Calculated properties

| Formula | Symmetry | Functional | Result | experimental value |
|---|---|---|---|---|
| Ca₃Ag₅Ga₆ | Immm, No. 71 | r²SCAN | states at the Fermi level 0.34 per eV per atom | - |
| Y₃Mg₃PdZn₂ | P-62m, No. 189 | r²SCAN | nearest neighbours (Mg–Pd) 2.74 Å; nearest neighbours (Mg–Zn) 2.92 Å; nearest neighbours (Y–Pd) 3.07 Å | - |
| ScNi₄Al₈ | I4/mmm, No. 139 | r²SCAN | interband ε2 (0.5 eV) 66; interband ε2 (0.75 eV) 48; interband ε2 (1 eV) 40; interband ε2 (1.25 eV) 32; interband ε2 (1.5 eV) 23; interband ε2 (2 eV) 17 | - |
| RbSbTeO₆ | P312, No. 149 | r²SCAN | electron mass (in the ab plane) 0.44 m_e; electron mass (along c) 0.97 m_e | - |
| ReB2-type ruthenium diboride | - | r²SCAN | resistivity times mean free path along worst axis 33.6 ×10⁻¹⁶ Ω m² | - |
| SrPd3Al2 | P6/mmm | r²SCAN | colour CIELAB (L*) 87; colour CIELAB (a*) -1; colour CIELAB (b*) 12; colour CIELAB (C*) 12 | - |
| AgMn₅Cl₁₂ | C2/m, No. 12 | r²SCAN+U+rVV10 shifted to the HSE06 gap | refractive index at 589 nm (at 16° from c) 1.90; refractive index at 589 nm (at 25° from a) 1.99; refractive index at 589 nm (along b) 2.02 | - |
| CsKHfO₃ | Cmcm, No. 63 | r²SCAN | electron mass (along b) 0.38 m_e; electron mass (along a) 0.50 m_e; electron mass (along c) 0.51 m_e | - |
| ScPt | Pnma, No. 62 | r²SCAN | formation energy -1.3 eV per atom | ScPt (Pm-3m): formation enthalpy = -209.6 kJ/mol |
| K₄OsO₄ | C2/m, No. 12 | r²SCAN | bulk modulus 34 GPa | - |
| La₄AsSeS₂ | P2/m, No. 10 | r²SCAN+rVV10 | reflectance (450 nm) 24 %; reflectance (550 nm) 15 %; reflectance (633 nm) 9 %; reflectance (650 nm) 12 % | - |
| SrCoB | P4/nmm, No. 129 | r²SCAN+rVV10 | reflectance (450 nm) 27 %; reflectance (550 nm) 36 %; reflectance (633 nm) 38 %; reflectance (650 nm) 38 % | - |